CsAs4F13 (I-4, tetragonal); PBEsol (remark: doubtful); volume 17.0 Å³/atom; vs lab value: volume 17.10 Å³/atom (200 K, diffraction)
YGa2Al3N6 (P3m1, trigonal); PET-OMAD-S (machine-learned potential); volume 11.9 Å³/atom
WMoS2Se2 (R3m, rhombohedral); CHGNet 0.3.0+D3(BJ) (machine-learned potential); volume 18.6 Å³/atom
Ba2RuNbO6 (P4/mmm, tetragonal), at 1.5 GPa; PET-OMat-S (machine-learned potential); volume 13.7 Å³/atom
Nb4CN3 (Cmmm); SevenNet-0 (machine-learned potential); volume 11.2 Å³/atom
Ir2PtNiSi4 (Pm, monoclinic), -0.8% biaxial strain in the (100) plane; PBE; volume 14.1 Å³/atom
SnPbGe2 (P-4m2, tetragonal), -0.5% biaxial strain in the (110) plane; PW91; volume 32.0 Å³/atom
LiPb (P-6m2, hexagonal); revTPSS; volume 23.3 Å³/atom; vs lab value: LiPb (R-3m): volume 22.21 Å³/atom (diffraction)
MgAl (R-3m, rhombohedral), -1% uniaxial strain along [1-100]; PBEsol; volume 19.1 Å³/atom
zinc-blende GaSb (F-43m); PBE; volume 30.0 Å³/atom
L11 NiCu (R-3m, rhombohedral); PBE; volume 11.4 Å³/atom
RuCo3GeSi3 (R3, rhombohedral), at 7.5 GPa; PBEsol; volume 11.2 Å³/atom
GeSi3O8 (C2/m, monoclinic), -1% biaxial strain in the (010) plane; PET-MAD-S 1.6 (machine-learned potential); volume 8.0 Å³/atom
diamond-cubic germanium (Fd-3m, cubic); GFN1-xTB (tight binding); volume 24.4 Å³/atom; vs lab value: volume 22.64 Å³/atom (298 K, diffraction)
TaNb3C4 (P-6m2); PBE; volume 13.2 Å³/atom
Ru2CuNi (Pmmm, orthorhombic); PET-OMat-S (machine-learned potential); volume 12.7 Å³/atom